compound; symmetry; case; functional; remark; result; experiment
Mg3La3Pt2Pd; P-62m; (10-10) surface, 19.8 Å film; PBEsol; -; work function 2.78 eV; -
Au2In2SnBi; R3m; -; PBEsol; -; density of states within about 0.4 eV of the Fermi level 0.402 states/eV per atom; -
PtPd6Ag2; C2/m; -; PET-MAD-S 1.6 (machine-learned potential); without LO-TO splitting; highest zone-center phonon frequency 198 cm-1; -
B20 OsSi; -; -; SevenNet-0 (machine-learned potential); -; formation energy -0.44 eV/atom; formation enthalpy = -65.2 kJ/mol, or -0.338 eV/atom (298 K)
Zr5Ag; P4/mmm; -; r²SCAN+rVV10; -; density of states within about 0.4 eV of the Fermi level 1.020 states/eV per atom; -
Y2ScC; C2/c; -; r²SCAN+SOC; -; volume 23.6 Å³/atom; -
Y2Ni3ZnGa4; P-4m2; -; r²SCAN+rVV10; -; density of states within about 0.4 eV of the Fermi level 0.592 states/eV per atom; -
WMo2O6; P42/mnm; (001)-oriented surface, 16.2 Å thick layer; PBEsol; -; density of states within about 0.2 eV of the Fermi level 0.204 states/eV per atom; -
A-La2O3; -; substitutional S on the O site (S_O) (6-fold site), substitution level 1/18; SCAN+rVV10; -; "computed widest gap near the Fermi level 4.002 eV; computed gap between filled and empty levels 4.002 eV"; undoped La2O3 (P-3m1): band gap = 5.5 eV (optical edge)
CrRh4; I4/m; -; rVV10; -; "density of states within about 0.2 eV of the Fermi level 1.158 states/eV per atom; spin polarisation near the Fermi level 10.15 %; largest spin moment on one atom 1.466 μB"; -
D022 TiAl3; -; substitutional vanadium on the Al site (site 2 of 2), substitution level 1/27; r²SCAN; -; "lattice constant a 3.837 Å; lattice constant c 8.496 Å; mean distance from the doped site to its 12 nearest neighbours 2.774 Å; change in volume per atom -0.127 %"; -
PdTe; R3m; (11-20)-oriented surface, 22.1 Å thick layer; HSE06; -; work function 4.98 eV; -
RhTe6Br3; R-3c; I substituting for Br, 1 in 12; rVV10; -; "computed widest gap near the Fermi level 0.883 eV; computed gap between filled and empty levels 0.883 eV"; -
AmOCl; P4/nmm; neutral Li interstitial defect (Li_i), 24-atom host supercell; mBEEF; doubtful; "density of states within about 0.4 eV of the Fermi level 1.251 states/eV per atom; spin polarisation near the Fermi level 100 %"; -
MnFePdNi; P3m1; (11-20)-oriented surface, 7.7 Å thick layer; HSE06; -; "density of states within about 0.2 eV of the Fermi level 0.270 states/eV per atom; spin polarisation near the Fermi level 9.48 %; largest spin moment on one atom 4.016 μB"; -
KAg3Te2; C2/m; (110)-oriented surface, 8.6 Å thick layer; HSE06; -; computed band gap 1.60 eV; -